{"compound": "cubic strontium tin oxide (SrSnO₃)", "space_group": "Pm3̄m", "system": "at 20 gigapascals", "method": "DFT (PBEsol)", "mean electron mass [m_e]": 0.26}
{"compound": "trigonal ordered In₀.₃₇₅Ga₀.₆₂₅N", "space_group": "P3m1", "method": "DFT (r2SCAN)", "mean electron mass [m_e]": 0.11}
{"compound": "tetragonal magnesium cadmium zinc oxide (Mg₂CdZnO₄)", "space_group": "P4mm", "method": "AM05", "mean electron mass [m_e]": 0.25}
{"compound": "CsZnF3", "space_group": "Pm-3m", "method": "LDA+U", "mean electron mass [m_e]": 0.39}
{"compound": "cubic SrTiO3", "space_group": "Pm-3m", "method": "DFT (LDA)", "mean electron mass [m_e]": 0.54, "experiment": "electron mass = 1.8 mₑ (roughly, a density-of-states mass, at light doping, below 9 K, from the electronic specific heat, on Nb-doped single crystals)"}
{"compound": "orthorhombic ordered W₀.₅Mo₀.₅O₃", "space_group": "Pmm2", "system": "-2.4% isotropic strain within the (001) plane", "method": "DFT (PBE)", "remark": "doubtful: the gap is so narrow that the bands may be inverted", "mean electron mass [m_e]": 0.24}
{"compound": "Ga2AlAsSb2", "space_group": "P3m1", "method": "DFT (LDA)", "mean electron mass [m_e]": 0.05}
{"compound": "orthorhombic SnGeSi₄", "space_group": "C222₁", "method": "GLLB-SC", "mean electron mass [m_e]": 0.28}
{"compound": "cubic cesium sodium bismuth fluoride (Cs₂NaBiF₆)", "space_group": "Fm3̄m", "method": "DFT (LDA)", "mean electron mass [m_e]": 1.26}
{"compound": "monoclinic MgSn₂GeO₄", "space_group": "Cm", "system": "at 1 gigapascals", "method": "rev-vdW-DF2", "mean electron mass [m_e]": 1.72}
{"compound": "orthorhombic potassium copper antimonide (K₂CuSb)", "space_group": "Cmcm", "system": "+1% isotropic strain within the (001) plane", "method": "DFT (r2SCAN)", "mean electron mass [m_e]": 0.42}
{"compound": "Al2B2N3As", "space_group": "Pmm2", "system": "at 6 GPa", "method": "DFT (PBEsol)", "mean electron mass [m_e]": 0.18}